Computed values

Formula; Space group; Case; Functional; Remark; Result; measured
NbWMo6; P4/mmm; -; MS-B86bl; -; average volume per atom 16 Å3/atom; -
GaB2As3; P63mc; (0001) biaxial strain, ε = +0.5%; PET-OMat-S (machine-learned potential); -; average volume per atom 17 Å3/atom; -
MnSi2; P4/mmm; -; DFT (LDA); -; calculated E_gap 0.0 eV; -
EuAg; Pnma; -; DFT-PBEsol; -; average volume per atom 27 Å3/atom; volume 29.95 Å³/atom (diffraction)
Rb2PdH6; Fm-3m; (001) biaxial strain, ε = +1%; GW (G0W0 from r2SCAN); -; calculated direct gap Eg,dir 6.182 eV; -
γ′-NbCo3; -; uniaxially strained by -0.8% along [001]; SCAN; -; "DOS within ~0.2 eV of EF 0.694 states/eV per atom; mean Fermi velocity ⟨vF⟩ 3.055 10⁵ m/s"; -
HfZr2GeO8; Cmmm; -; DFT-PBEsol; -; "G_VRH 103.7 GPa; E_Hill 268.4 GPa; polycrystalline Poisson's ratio ν (Hill average) 0.294; polycrystalline longitudinal sound velocity 7.346 km s⁻¹; transverse sound velocity vt of the polycrystalline aggregate 3.970 km s⁻¹"; -
orthorhombic BiFeO3; -; at 2 GPa; DFT-PBEsol; not the ground state; magnetic moment 0.6 μB/atom; BiFeO3 (perovskite): saturation moment per atom 0.01 μB (in a saturating field, 5 K, weak ferromagnetism of canted antiferromagnet, epitaxial film, SQUID magnetometry)